Calculated properties

formula	space group	system	method	result	expt.
monoclinic TiGeO4	Cm	-	PBEsol0	calculated largest gap near E_F 4.948 eV; calculated E_gap (HOMO-LUMO) 4.948 eV	-
rhombohedral thallium tin trichloride	R3c	-	revM06	calculated largest gap near E_F 5.026 eV; calculated E_gap (HOMO-LUMO) 5.026 eV	-
BiTaO4	P-1	C substituting for O (site 2 of 8), 6.25% C	HSE06 hybrid DFT	calculated largest gap near E_F 1.964 eV; calculated E_gap (HOMO-LUMO) 1.964 eV; total magnetic moment per cell 2 Bohr magnetons	undoped BiTaO4 (P-1): band gap = 2.77 eV (powder, UV-visible diffuse reflectance)
Ba2SrHf2O7	I4/mmm	-	BEEF-vdW	calculated largest gap near E_F 3.837 eV; calculated E_gap (HOMO-LUMO) 3.837 eV	-